Q: What does PET-MAD-S 1.6 (machine-learned potential) give for rock-salt strontium monoselenide?
A: The volume is 31 Å³ per atom.
In the lab, it shows a volume of 30.23 Å³/atom (diffraction).

Q: What does HSE06 give for cubic lead titanium oxide (Pm-3m)?
A: The theoretical smallest direct gap is 2.731 eV.

Task: estimate the r²SCAN result for cadmium magnesium oxide (CdMg3O4) (Pm).
Answer: theoretical smallest direct gap 2.303 eV

Q: What does LDA give for vanadium hafnium tantalum selenide (VHfTaSe6) (P3m1) ((0001)-plane biaxial strain: +3%)?
A: The density of states within about 0.2 eV of the Fermi level is 0.509 states/eV per atom, the spin polarisation near the Fermi level is 37.01 % and the largest spin moment on one atom is 1.178 μB.

Task: estimate the PET-MAD-S 1.6+D3(BJ) (machine-learned potential) result for cadmium mercury sulfide (Cd4HgS5) (Imm2) ((001)-plane biaxial strain: +3%).
Answer: energy relative to the unstrained cell 4.469 meV/atom and mean in-plane stress, positive in tension 0.965 GPa

Q: What does WC give for SiCO4 (P21) (+1.2% biaxial strain in the (001) plane)?
A: The theoretical smallest direct gap is 6.182 eV.

Q: What does PBEsol give for barium lead zirconium oxide (Ba2PbZr3O9) (P4/mmm)?
A: The formation energy is -3.1 eV per atom.

Q: What does PBE give for magnesium zinc sulfide (MgZn5S6) (Cm) (pressurized to 4 GPa)?
A: The electron effective mass is 0.20 electron masses.

Task: estimate the PBE+D3(BJ) result for PbSnO2 (P4mm) (remark: without LO-TO splitting).
Answer: highest zone-center phonon 429 cm⁻¹

Q: What does MACE-MPA-0 (machine-learned potential) give for LuVIn intermetallic (Fmm2) ((010)-plane biaxial strain: +1.5%)?
A: The energy relative to the unstrained cell is 3.648 meV/atom and the mean in-plane stress, positive in tension is 1.777 GPa.

Task: estimate the PBEsol result for strontium hafnium bismuth antimonide (SrHfBi2Sb2) (Aem2) ((100)-plane biaxial strain: -1.5%).
Answer: longest distance from Sr to its first shell of neighbours 3.661 Å and strain normal to the (100) plane 1.551 %

Task: estimate the mBJ result for RbAlSiO4 (P6_3).
Answer: electron effective mass 0.53 electron masses